Formation energy: calculated and measured

ZnBr2·2H2O (Immm): calculated: r2SCAN+rVV10 -1.048 eV/atom | measured: -923.9 kJ/mol for ZnBr2(H2O)2, or -1.064 eV/atom (formation enthalpy, 298 K)
CsClO3 (R3m): calculated: r²SCAN -0.826 eV/atom; PBEsol -0.872 eV/atom; HSE06 -0.7 eV/atom | measured: -411.7 kJ/mol, or -0.8534 eV/atom (formation enthalpy, 298.15 K, National Bureau of Standards evaluation of thermochemical measurements); -395.8 kJ/mol, or -0.8204 eV/atom (formation enthalpy, single crystal, 298 K)
orthorhombic YbF3: calculated: r²SCAN -4.123 eV/atom | measured: -1655 kJ/mol, or -4.288 eV/atom (formation enthalpy); -1569.8 kJ/mol, or -4.0675 eV/atom (formation enthalpy)
KDP-type NH6AsO4: calculated: LDA -1.16 eV/atom; PBE -0.89 eV/atom; HSE06 -0.919 eV/atom | measured: -1052 kJ/mol, or -0.9086 eV/atom (formation enthalpy, 298 K); -251.47 kcal/mol, or -0.90873 eV/atom (formation enthalpy, 298 K); -1059.8 kJ/mol, or -0.91534 eV/atom (formation enthalpy, single crystal, 298.15 K)
Ag2Cr2O7 (P-1): calculated: r2SCAN+rVV10 -1.404 eV/atom; r2SCAN+U -1.289 eV/atom; r²SCAN -1.38 eV/atom | measured: -1218 kJ/mol, or -1.148 eV/atom (formation enthalpy, 298 K)
NiTe6O13 (R-3): calculated: r2SCAN+U -1.171 eV/atom | measured: -2198 kJ/mol, or -1.139 eV per atom (formation enthalpy, at 298 K, by acid-solution calorimetry)
C11b Cr2Al: calculated: PBE -0.134 eV/atom; PBEsol -0.118 eV/atom; r²SCAN 0.032 eV/atom | measured: -32.7 kJ/mol, or -0.113 eV/atom (formation enthalpy, C11)
CsCl-type LaZn: calculated: PBEsol -0.283 eV/atom; PBE -0.316 eV/atom; r²SCAN -0.329 eV/atom | measured: -60 kJ/mol, or -0.311 eV per atom (formation enthalpy, give or take 0.053, at 298 K, by solution calorimetry in tin)
merwinite (Ca3MgSi2O8): calculated: HSE06 -3.086 eV/atom; r²SCAN -3.255 eV/atom | measured: -4567.7 kJ/mol, or -3.3815 eV/atom (formation enthalpy, merwinite, 298 K); -4536.2 kJ/mol, or -3.3582 eV/atom (formation enthalpy, merwinite, 298.15 K); -1067.3 kcal/mol, or -3.3059 eV/atom (formation enthalpy, merwinite, single crystal, 298 K)
B2 CoGa (Pm-3m): calculated: PBE -0.252 eV/atom; PBEsol -0.331 eV/atom; HSE06 -0.065 eV/atom | measured: -71 kJ/mol, or -0.37 eV/atom (formation enthalpy, B2)
SrB4O7 (Pmn21): calculated: LDA -2.999 eV/atom; PBE -2.595 eV/atom; r²SCAN -2.823 eV/atom | measured: -3332.6 kJ/mol, or -2.8783 eV/atom (formation enthalpy, orthorhombic, 298 K)
Hg3(AsO4)2 (P21/c): calculated: r²SCAN -0.946 eV/atom; r2SCAN+rVV10 -0.989 eV/atom | measured: -1271 kJ/mol, or -1.0133 eV/atom (formation enthalpy, 298 K)